Computed values

PdP2S6 [C2], sheet, 1 layer by HSE06+D3 -> computed smallest direct gap 1.787 eV, hole mass (harmonic mean over directions) 0.566 m_e
CsBr2 [I4/mmm] by HISS+SOC -> computed smallest direct gap 3.544 eV
Ca2Ti3O8 [C2/m], (110) slab, 10.4 Å slab by HISS -> computed smallest direct gap 5.434 eV
CsGaBiH [P3m1], (11-20) slab, 9.1 Å slab by HSE -> computed smallest direct gap 1.710 eV
Rb2NbO3F [I4mm] by HSE -> computed smallest direct gap 3.917 eV, hole mass (harmonic mean over directions) 1.597 m_e
SrSbAsO6 [P312], (11-20) slab, 7.7 Å slab by PBEsol+D3(BJ) -> computed smallest direct gap 2.372 eV
CuGeNO [Pmc2_1], (010) slab, 6.7 Å slab by SOGGA -> computed smallest direct gap 0.866 eV
Mg6SSe5 [C2/m], (010) slab, 11.5 Å slab by HSE -> computed smallest direct gap 2.147 eV
AlHfNbO6 [P42nm] by GW (G0W0 from r2SCAN) -> computed smallest direct gap 4.160 eV
Ga2Ti2O7 [P2_1/c] by HSE -> computed smallest direct gap 5.240 eV
SrCaAg2As2 [P-3m1] by HSE -> computed smallest direct gap 0.373 eV, hole mass (harmonic mean over directions) 0.064 m_e
CdZn2Se3 [P3m1], (11-20) slab, 6.1 Å slab by GGA-PBEsol -> computed smallest direct gap 1.731 eV
BaAu2SiSe4 [I222], (001) slab, 8.2 Å slab by HSE -> computed smallest direct gap 2.553 eV
Rb4OBr2 [I4/mmm], (100) slab, 5.4 Å slab by HSE03 -> computed smallest direct gap 1.674 eV
ordered Hg0.5Zn0.5S, (11-20)-cut slab, thickness ≈ 8 Å, indices referred to the ordered cell by PBEsol+D3(BJ) -> computed smallest direct gap 1.422 eV
Cs2PtHgBr6 [I4/mmm] by HSE12 -> computed smallest direct gap 2.391 eV
SnGeSi4 [I-4m2], (100) slab, H-terminated 6.0 Å slab by GGA-PBEsol -> computed smallest direct gap 1.011 eV
CsBr3 [Pnma] by HISS+SOC -> computed smallest direct gap 3.773 eV
RbK2H2F [I4/mmm] by revTPSS -> computed smallest direct gap 4.412 eV
ordered PbS0.25Se0.75 [P2_1/m] by r²SCAN -> computed smallest direct gap 0.658 eV
LaInOSe2 [Aem2], (110) slab, 5.3 Å slab by HSE -> computed smallest direct gap 2.898 eV
SrO [P63/mmc], (10-11) surface, 14.9 Å film by rVV10 -> computed smallest direct gap 1.655 eV; vs measured: bulk SrO (NaCl structure, Fm-3m): smallest direct gap 5.79 eV (2 K, at X)
SrSnS2 [P2_1/m], (110) slab, 8.8 Å slab by LDA -> computed smallest direct gap 0.868 eV
Cd3Hg2S4Se [I-4m2], (100) slab, 8.3 Å slab by HISS -> computed smallest direct gap 2.122 eV
SrIn2P2 [R-3m], (11-20) slab, 8.2 Å slab by SOGGA -> computed smallest direct gap 0.442 eV
PtS2Cl2 [C2/m], sheet, 1 layer by GW (G0W0 from r2SCAN) -> computed smallest direct gap 2.128 eV
TeO3 [C2/m], sheet, 3 layers by LDA -> computed smallest direct gap 2.824 eV
Cd2ZnS2Te [Imm2], (010) surface, 4.2 Å film by GGA-PBEsol -> computed smallest direct gap 1.334 eV
GaAl2N3 [I-4m2], (100) slab, 6.3 Å slab by HSE -> computed smallest direct gap 3.400 eV; vs measured: GaAl2N3 (alloy, P63mc): band gap 4.87 eV (film, optical transmittance and reflectance)
ordered Si0.5Ge0.5 [C2], (100) slab, H-terminated 7.9 Å slab by r²SCAN -> computed smallest direct gap 2.338 eV
Li3YAs2 [P-3m1], (10-10) slab, 10.9 Å slab by LDA (remark: doubtful: the gap is so narrow that the bands may be crossed or inverted) -> computed smallest direct gap 0.327 eV
CdSnAsSb [Cc], (010) slab, 9.0 Å slab by HSE -> computed smallest direct gap 1.296 eV